DFT results

Crystal & Symmetry & System & Theory & Remark & Volume [Å³ per atom] & expt. \\
\hline
CsV3O8 & P21/m & - & PBE+U & - & 15.8 & - \\
MnNbC & Pnc2, No. 30 & [001] axis strained uniaxially by +2.4% & DFT-PBEsol & - & 11.7 & - \\
Mn2P2S3Se3 & Cm & -1% biaxial strain in the (001) plane & DFT (LDA) & - & 20.0 & - \\
Hf2FeLiO6 & Amm2, No. 38 & - & CHGNet 0.3.0 (machine-learned potential) & not the ground state & 13.9 & - \\
NiIrSi & Amm2, No. 38 & - & MACE-MPA-0 (machine-learned potential) & - & 12.9 & - \\
α-nickel(II) sulfide & - & -1.2% equibiaxial strain in (11-20) & PET-OMat-S (machine-learned potential) & - & 13.2 & unstrained NiS (P63/mmc): volume 13.60 Å³/atom (diffraction) \\
δ-TiH2 & Fm-3m & +1.2% uniaxial strain along [111] & PET-MAD-S 1.6 (machine-learned potential) & - & 7.3 & unstrained TiH2 (Fm-3m): volume 7.25 Å³/atom (diffraction) \\
AlGaInP3 & P3m1, No. 156 & - & DFT-PBEsol & - & 21.9 & - \\
Ir6ZrCaSi4 & P6/mmm, No. 191 & under 9 GPa pressure & PET-OMAD-S (machine-learned potential) & - & 15.1 & - \\
FeLaS3 & R3m, No. 160 & under 3 GPa pressure & MACE-MPA-0 (machine-learned potential) & doubtful: it relaxed to a cell whose proportions differ from the given one's by over 8% & 19.5 & - \\
BST50 & P4/mmm, No. 123 & [001] axis strained uniaxially by -0.75% & rigid-ion Morse (force field) & - & 12.4 & - \\
MoSSe & P-6m2, No. 187 & -2% equibiaxial strain in (0001) & MACE-MPA-0+D3(BJ) (machine-learned potential) & - & 18.4 & - \\
WMoS2Se2 & P-6m2 & +1.2% biaxial strain in the (0001) plane & rev-vdW-DF2 & - & 19.7 & - \\
ScLa3 & Imm2, No. 44 & [010] axis strained uniaxially by -1.2% & DFT-PBEsol & - & 31.5 & - \\
Ti3Hf2N5 & R-3m, No. 166 & +2% equibiaxial strain in (0001) & DFT-PBE & - & 10.7 & - \\
Ti4CN3 & Pm-3m, No. 221 & under 5 GPa pressure & DFT-PBEsol & - & 9.3 & - \\
TmFe2In & Fm-3m & - & r²SCAN+rVV10 & doubtful & 17.2 & - \\
IrAgCd4Al2 & R3m & at 15 GPa & DFT-PBE & - & 16.4 & - \\
IrNi5MoW & Amm2, No. 38 & - & PET-OMat-S (machine-learned potential) & - & 12.4 & - \\
In3CaNaP4 & P-43m, No. 215 & - & DFT-PBE & - & 27.1 & - \\
NbWO4 & P-421m, No. 113 & - & PET-OMat-S (machine-learned potential) & doubtful: it relaxed to a cell whose proportions differ from the given one's by over 8% & 12.6 & - \\
GaAlBN3 & Cmcm & - & rev-vdW-DF2 & - & 10.1 & - \\
Ge & Ia-3 & - & GFN1-xTB (tight binding) & - & 22.6 & Ge (Fd-3m): volume 22.64 Å³/atom (298 K, diffraction) \\
Mo3TiCN3 & P3m1, No. 156 & -1.6% equibiaxial strain in (0001) & vdW-DF-cx & - & 9.7 & - \\
TlCu2Se2 & I4/mmm, No. 139 & - & DFT-r2SCAN & - & 21.3 & - \\
GeSiO4 & Cc, No. 9 & -2.4% equibiaxial strain in (001) & PET-MAD-S 1.6 (machine-learned potential) & - & 14.8 & - \\
ilmenite cadmium metastannate & - & - & DFT-PBE & - & 13.8 & - \\
corundum-type gallium oxide & - & [0001] axis strained uniaxially by -2% & DFT-r2SCAN & - & 9.6 & unstrained Ga2O3 (C2/m): volume 10.44 Å³/atom (273 K, diffraction) \\
AlGa2InO6 & R3, No. 146 & - & PBE+D3(BJ) & - & 10.3 & - \\
NbSi2C3 & P3m1, No. 156 & -1.2% equibiaxial strain in (11-20) & DFT-r2SCAN & - & 11.4 & - \\
InB3N4 & C2/m, No. 12 & - & r²SCAN+D3(BJ) & - & 10.4 & - \\
Ga3PAs2 & P63mc, No. 186 & +0.8% equibiaxial strain in (10-10) & PET-MAD-S 1.6 (machine-learned potential) & - & 22.2 & - \\